| compound | space group | case | observed | method | remark | result |
|---|---|---|---|---|---|---|
| Ge3 N8 Si3 | R3 | C_N (next to 3 Si), 1 in 16 | - | HSE06 hybrid DFT | doubtful | calculated width of the largest electronic gap close to E_F 2.392 eV |
| orthorhombic tin monosulfide | Pnma | In_Sn, 12.5% In | undoped SnS (orthorhombic (GeS-type, Pnma)): band gap 1.16 eV (single crystal, 20 K, x-polarised optical absorption) | DFT-LDA | - | calculated width of the largest electronic gap close to E_F 0.201 eV; calculated highest occupied to lowest unoccupied eigenvalue gap 0.000 eV |
| Ga1 In1 Se2 | P6_3mc | P_Se (next to 3 Ga), under -1.5% of biaxial strain in the (0001) plane, 6.25% P | - | HSE06+D3(BJ) | - | calculated width of the largest electronic gap close to E_F 1.087 eV; calculated highest occupied to lowest unoccupied eigenvalue gap 0.000 eV |
| Ge1 O8 Si3 | C2 | Ge_Si^0 (site 2 of 2), 24-atom cell | - | PBEsol+U | - | calculated width of the largest electronic gap close to E_F 4.521 eV; calculated highest occupied to lowest unoccupied eigenvalue gap 4.521 eV |
| bismuth telluroiodide | P6_3mc | Se_I, 1 in 8 | BiTeI (trigonal layered ambient-pressure phase, P3m1): band gap 0.38 eV | PBEsol+D3(BJ) | doubtful: the moment doesn't fit the electron count, so bands are partly filled on this k-mesh | calculated width of the largest electronic gap close to E_F 1.073 eV; calculated highest occupied to lowest unoccupied eigenvalue gap 0.000 eV |
| MgGeO3 | R32 | neutral Ge-on-Mg antisite, 40-atom cell | undoped MgGeO3 (Pbca): optical gap 5.68 eV (polycrystal, 295 K, diffuse reflectance) | HSE06@PBE | - | calculated width of the largest electronic gap close to E_F 2.955 eV; calculated highest occupied to lowest unoccupied eigenvalue gap 1.791 eV |
| Ga2 N5 Sc2 Y1 | R-3m | Y_Sc^0, 30-atom cell | - | DFT (PBEsol) | - | calculated width of the largest electronic gap close to E_F 0.907 eV; calculated highest occupied to lowest unoccupied eigenvalue gap 0.907 eV |
| scheelite-type hafnium germanate | - | O_i^0, 24-atom cell | - | DFT (PBEsol) | - | calculated width of the largest electronic gap close to E_F 3.928 eV; calculated highest occupied to lowest unoccupied eigenvalue gap 3.928 eV |
| tantalum pentoxide | C2/m | - | Ta2O5 (Amm2): band gap 4.0 eV (powder, diffuse reflectance) | PBE0@PBE | - | calculated width of the largest electronic gap close to E_F 5.672 eV; calculated highest occupied to lowest unoccupied eigenvalue gap 5.672 eV |
| CsBC7 | Amm2 | P substituting for C (site 2 of 5), 3.57% P | - | DFT (PBEsol) | - | calculated width of the largest electronic gap close to E_F 0.395 eV; calculated highest occupied to lowest unoccupied eigenvalue gap 0.000 eV |
| H6 Li1 Sr1 Ti1 | F-43m | Ni_Li, 1 in 4 | - | HSEsol | doubtful | calculated width of the largest electronic gap close to E_F 1.653 eV; net magnetic moment of the simulation cell (spin only) 7 Bohr magnetons; largest local spin magnetic moment μ_spin 1.364 Bohr magnetons |
| ZrSSe | P3m1 | - | ZrSSe (alloy, P-3m1): band gap 1.32 eV (optical absorption) | DFT-LDA | - | calculated width of the largest electronic gap close to E_F 0.312 eV; calculated highest occupied to lowest unoccupied eigenvalue gap 0.312 eV |
| Mo1 Se2 Te2 W1 | P-6m2 | - | - | r2SCAN meta-GGA | - | calculated width of the largest electronic gap close to E_F 0.417 eV; calculated highest occupied to lowest unoccupied eigenvalue gap 0.417 eV |
| 4H-silicon carbide | - | Si_i^0, 32-atom cell | undoped SiC (4H, P63mc): band gap 3.26 eV (below 5 K) | GFN1-xTB (tight binding) | doubtful | calculated width of the largest electronic gap close to E_F 0.640 eV |
| Hg1 S2 Zn1 | P6_3mc | Ga_Hg, 1 in 8 | - | r2SCAN meta-GGA | - | calculated width of the largest electronic gap close to E_F 0.654 eV; calculated highest occupied to lowest unoccupied eigenvalue gap 0.000 eV |
| Ag2 Nb4 O11 | R3c | N_O (site 5 of 5), 1 in 22 | undoped Ag2 Nb4 O11 (R3c): band gap 3.1 eV | B3LYP | doubtful | calculated width of the largest electronic gap close to E_F 1.929 eV |